Calculated properties

Q: What does DFT-LDA give for Ag2ZnHfTe4 (I-42m) (remark: doubtful: it includes the strain energy of another functional's geometry)?
A: The enthalpy of formation is -0.2 eV per atom.

Task: estimate the HSE06 hybrid DFT result for Ga4AlSb4As (I-4m2).
Answer: compression modulus 57 GPa

Task: estimate the LAK result for Y3LuGa4 (Cm).
Answer: density of states within about 0.4 eV of the Fermi energy 0.643 states/eV per atom

Q: What does r2SCAN meta-GGA give for PdSn (Cmcm) (remark: without LO-TO splitting)?
A: The top zone-centre optical mode is 171 1/cm.

Q: What does BEEF-vdW give for SrPbCu2P2 (P-3m1) (lattice fixed to that of SrPbCu2As2)?
A: The density of states within about 0.2 eV of the Fermi energy is 0.149 states/eV per atom.

Task: estimate the DFT-LDA result for AsSCl (P3m1).
Answer: hole effective mass (harmonic mean over directions) 0.904 m_0

Task: estimate the DFT-LDA result for Ti4NbC4 (I4/m).
Answer: density of states within about 0.2 eV of the Fermi energy 0.432 states/eV per atom

Q: What does r2SCAN+D3(BJ) give for SrYAl4 (F-43m)?
A: The density of states within about 0.4 eV of the Fermi energy is 0.497 states/eV per atom.

Task: estimate the GGA-PBEsol result for CaAg2GaS4 (I-42m).
Answer: lowest optical phonon frequency at Γ (imaginary shown as negative) 14.32 1/cm

Q: What does HSE06 hybrid DFT give for YNiAuZn (R3m) ((0001)-plane biaxial strain: +1.5%)?
A: The theoretical bandgap energy is 0.0 eV.

Task: estimate the HSE06 hybrid DFT result for Ba2SrAs2O8 (R-3m).
Answer: theoretical bandgap energy 6.3 eV

Task: estimate the r2SCAN meta-GGA result for LaZrCo2Si2 (P-3m1) (-3% biaxial strain in the (0001) plane) (remark: doubtful: two programs disagree under PBEsol).
Answer: minimum first-shell distance around Zr 2.639 Å

Q: What does GGA-PBEsol give for CuSbS (Pmn2_1)?
A: The compression modulus is 86 GPa.

Q: What does GGA-PBEsol give for Pd4Se (P-42_1c)?
A: The density of states within about 0.2 eV of the Fermi energy is 0.458 states/eV per atom.

Task: estimate the MS-B86bl result for Si5C (Imm2) (at 6 gigapascals).
Answer: cell volume per atom 16 A^3/atom

Q: What does evGW0@PBEsol give for CaPbF6 (Fm-3m) (at 2 gigapascals)?
A: The theoretical bandgap energy is 8.0 eV.

In the lab, unstrained Ca3GeO (Pm-3m) shows a volume of 21.14 Å³/atom (diffraction).
Task: estimate the r2SCAN meta-GGA result for cubic antiperovskite Ca3GeO (Pm-3m) (-0.75% uniaxial strain along [001]).
Answer: cell volume per atom 21 A^3/atom

Task: estimate the r2SCAN meta-GGA result for In2GaBi3 (I-4m2) (remark: metallic, and in good metals electrons carry most of the heat; the lattice part leaves out scattering by electrons, so may be too high).
Answer: lowest optical phonon frequency at Γ (imaginary shown as negative) 26.32 1/cm, lattice thermal conductivity at 300 K, averaged over x, y and z 5.246 W/mK, lattice thermal conductivity perpendicular to the c axis at 300 K 5.631 W/mK, lattice thermal conductivity parallel to c (300 K) 4.477 W/mK and directionally averaged lattice thermal conductivity at 300 K without isotope scattering 5.257 W/mK

Q: What does r2SCAN meta-GGA give for In7P2As2Sb3 (R3m) (-1.2% uniaxial strain along [0001])?
A: The length of lattice vector a is 4.428 Å, the cell length c is 74.95 Å, the crystallographic density Dx is 5.405 g cm⁻³, the mean NN distance is 2.649 Å, the minimum first-shell distance around P is 2.548 Å and the maximum first-shell bond length around phosphorus is 2.654 Å.

Q: What does DFT-LDA give for Ba6In4AsP7 (P1)?
A: The theoretical bandgap energy is 0.9 eV.

Measurements on PbO2 (P42/mnm) find a density of 9640 kg/m³ (298 K).
Q: What does r2SCAN meta-GGA give for PbO2 (Pnma)?
A: The length of lattice vector a is 8.087 Å, the b-axis length is 3.512 Å, the cell length c is 5.633 Å, the crystallographic density Dx is 9.932 g cm⁻³, the mean NN distance is 2.211 Å and the average nearest-neighbor distance around Pb (CN = 7) is 2.250 Å.

Q: What does PBEsol+DMFT give for TaVSn2 (I4mm)?
A: The theoretical bandgap energy is 0.0 eV.

Task: estimate the GGA-PBEsol result for Mg4RhCu (I422) (sheared by +4.5% between the [110] and [001] axes).
Answer: density of states within about 0.2 eV of the Fermi energy 0.254 states/eV per atom, strain energy per atom 4.278 meV/atom and τ 1.694 GPa

Task: estimate the rVV10 result for In2Ga2STe3 (P3m1) (under biaxial strain of +3% in the (0001) plane, other dimensions fixed) (remark: without LO-TO splitting).
Answer: top zone-centre optical mode 250 1/cm